When cubic Ti₆PtAg (space group Pm3̄) is calculated with optB88-vdW (remark: doubtful: the average over energy may be far from the value at the Fermi level itself, and can even change the other way), the density of states N(E) averaged over approximately EF ± 0.2 eV is 1.262 states/eV per atom. Experimentally, IrO2 (P42/mnm) has a volume of 10.68 Å³/atom (diffraction). We ran PET-OMAD-S (machine-learned potential) on IrO2 (space group Pa-3) and found that its volume per atom is 9.5 Å³ per atom. We ran PET-MAD-S 1.6 (machine-learned potential) on TiSi2-type RuAl₂ (under biaxial strain of -2% in the (001) plane) and found that its min. optical phonon freq. at Γ (imag. as negative) is 132.7 cm^-1. We ran HSE06 on V2Nb2MoWP6 (space group R3) and found that its ΔEf is -0.89 eV atom⁻¹. We ran LC-ωPBE on triclinic ordered Hf₀.₅Zr₀.₅Ta₀.₅Nb₂.₅S₆ (space group P1) and found that its volume per atom is 21.0 Å³ per atom. We ran G0W0+BSE on monoclinic BaTaNbO₆ (space group Cm) and found that its binding energy Eb of the lowest-energy direct exciton is 1.130 eV, its EX (lowest bright state) is 5.318 eV and its refractive index at 589 nm including excitonic effects is 1.987. Experimentally, Sn (I4/mmm) has a volume of 29.51 Å³/atom (diffraction). When body-centered tetragonal tin (space group I4/mmm) is calculated with LDA, the volume per atom is 25.5 Å³ per atom. We ran PBEsol on monoclinic Tl₂BiAsTe₄ (space group P2/m) and found that its volume per atom is 31.7 Å³ per atom. Experiment gives NbSiAs (P4/nmm) a volume of 16.04 Å³/atom (diffraction). When tetragonal NbSiAs (space group P4/nmm) is calculated with SG4, the volume per atom is 15.7 Å³ per atom. When L12 Pt₃Al (under biaxial strain of -0.8% in the (110) plane) is calculated with r2SCAN+SOC, the volume per atom is 14.6 Å³ per atom. As measured, Zn0.75Cd0.25O (alloy, P63mc) has a band gap of 2.46 eV (film, near-band-edge luminescence). When cubic ordered Zn₀.₇₅Cd₀.₂₅O (space group P4̄3m) is calculated with HSE06, the calculated band gap is 1.72 eV. We ran r2SCAN+D3(BJ) on HfZr2S2Se4 (space group P3m1) (-0.75% biaxial strain in the (0001) plane) (remark: without LO-TO splitting) and found that its highest optical phonon frequency at Γ is 328 cm^-1. We ran PET-MAD-S 1.6 (machine-learned potential) on tetragonal AlB₄N₅ (space group I4̄m2) and found that its bulk elastic modulus is 317 GPa. When trigonal ScInAlN₃ (space group P3m1) is calculated with HSE06, the electron effective mass is 0.53 m_e. When hexagonal WRu₂ (space group P6₃/mmc) is calculated with r²SCAN, the volume per atom is 14.3 Å³ per atom. We ran HSE12s on hexagonal TaZrCGe (space group P6̄m2) and found that its volume per atom is 15.0 Å³ per atom. When tetragonal La₂TiNbGe₂ (space group P4̄m2) (under biaxial strain of +1% in the (001) plane) is calculated with AM05, the density of states N(E) averaged over approximately EF ± 0.2 eV is 1.075 states/eV per atom, the E(ε) − E(0) is 1.871 meV atom⁻¹ and the mean in-plane stress (negative in compression) is 1.073 GPa. When tetragonal LiY₂AuO₂Te₂ (space group P4̄m2) ([100] axis strained uniaxially by +0.8%) is calculated with SCAN, the E(ε) − E(0) is 0.453 meV atom⁻¹ and the axial stress under uniaxial loading (tensile positive) is 1.028 GPa. We ran r²SCAN on rhombohedral CoPtF₆ (space group R3̄) (under biaxial strain of +1.6% in the (101̄0) plane) and found that its min. optical phonon freq. at Γ (imag. as negative) is 138.1 cm^-1. We ran HSEsol on rhombohedral CsN₃ (cesium azide) (space group R3̄m) and found that its calculated minimum direct energy gap is 5.418 eV. We ran r2SCAN+D3(BJ) on tetragonal LiAgGa₂Se₄ (space group I4̄) and found that its harmonic mean of the directional hole effective masses is 0.491 m_e and its frequency of the highest optical mode at Γ in the computed cell is 344.3 cm^-1. When MgAu2Sn (space group P4/mmm) is calculated with HSE06, the volume per atom is 19.3 Å³ per atom. We ran revTPSS on rhombohedral LiBrF₂ (space group R3̄m) and found that its calculated minimum direct energy gap is 1.233 eV. When orthorhombic ScZnGaGe (space group Pmmm) is calculated with SCAN (remark: doubtful: it includes the strain energy of another functional's geometry), the ΔEf is -0.49 eV atom⁻¹. When trigonal ordered In₀.₅Al₀.₅As₀.₂₅Sb₀.₇₅ (space group P3m1) is calculated with PET-MAD-S 1.6+D3(BJ) (machine-learned potential), the volume per atom is 30.0 Å³ per atom. We ran r²SCAN on rhombohedral LaIrCuZn (space group R3m) (remark: without LO-TO splitting) and found that its highest optical phonon frequency at Γ is 229 cm^-1. When trigonal TaWTi₂C₄ (space group P3m1) is calculated with PBEsol, the min. optical phonon freq. at Γ (imag. as negative) is 51.80 cm^-1. Experimentally, Ta2Al (P42/mnm) has a formation enthalpy of -34.2 kJ/mol, or -0.118 eV/atom (298 K, Knudsen effusion mass spectrometry). We ran r2SCAN+SOC on tetragonal Ta₂Al (space group I4/mmm) and found that its ΔEf is -0.16 eV atom⁻¹. When InGaS3 (P61) is measured, the band gap is 2.73 eV (imaging spectroscopic ellipsometry). When orthorhombic InGaS₃ (space group Cmc2₁) is calculated with r2SCAN+D3(BJ), the calculated band gap is 2.29 eV. We ran WC on cubic Cu₃Ti (space group Fm3̄m) and found that its elastic stiffness coefficient c13 is 158.6 GPa, its elastic stiffness coefficient c33 is 207.3 GPa, its elastic stiffness coefficient c44 is 122.7 GPa and its Poisson's ratio (Voigt–Reuss–Hill average) is 0.352. When cubic Sc₃WO (space group Pm3̄m) (constrained to the Sc₃NbO lattice) is calculated with r²SCAN, the calculated band gap is 0.00 eV. When trigonal CsKPF₆ (space group P3m1) is calculated with HSE06, the calculated band gap is 0.00 eV.